orthorhombic magnesium germanium nitride (Pna2₁, no. 33), -2.25% biaxial strain in the (001) plane by PBEsol+D3 → cell volume per atom 12 A^3/atom
Sr₂HfNbO₆ (P4/mmm, no. 123) by r2SCAN meta-GGA (remark: doubtful: it includes the strain energy of another functional's geometry) → formation energy per atom -3.4 eV/atom
CsCl-type iron monoaluminide, +2% uniaxial strain along [001] by DFT (PBEsol) → cell volume per atom 12 A^3/atom; vs expt.: unstrained FeAl (Pm-3m): volume = 12.32 Å³/atom (diffraction)
RbK₅Br₆ (C2/m, no. 12), on the lattice of RbK5Cl6 by DFT (PBEsol) → nearest-neighbor distance averaged over all atoms 3.102 Å, average distance from the Br site to its 6 nearest neighbors 3.137 Å
Sn3GeO4 (Cm) by DFT-LDA → orientationally averaged effective hole mass (harmonic average) 0.869 mₑ
Ga₂NP (P3m1, no. 156), +1.5% biaxial strain in the (0001) plane by PET-OMAD-S (machine-learned potential) → cell volume per atom 16 A^3/atom
AsTeCl, atomically thin sheet by rSCAN (remark: doubtful: it includes the strain energy of another functional's geometry) → formation energy per atom -0.3 eV/atom
CsCl-type rubidium iodide, on the lattice of KI by DFT (PBE) → nearest-neighbor distance averaged over all atoms 3.748 Å, average distance from the Rb site to its 8 nearest neighbors 3.748 Å
Bi₂SbTe₃ (P3m1, no. 156), -2% biaxial strain in the (0001) plane by PBE+D3(BJ) → strain energy Es 5.585 meV per atom, mean in-plane stress σ∥ (positive = tensile) -1.392 GPa
2H-WSSe by PBE+D3(BJ) → elastic constant C33 69.70 GPa, elastic constant C44 23.09 GPa
Fe₃NiP₄ (Pm, no. 6), +3% uniaxial strain along [100], other dimensions held by DFT (PBEsol) → nearest-neighbor distance averaged over all atoms 2.217 Å, shortest Ni–neighbor distance in the first coordination shell 2.234 Å, distance from nickel to the furthest atom in its first coordination sphere 2.750 Å
ZnI₂ (zinc diiodide), atomically thin sheet by r2SCAN+rVV10 → electron affinity 3.1 eV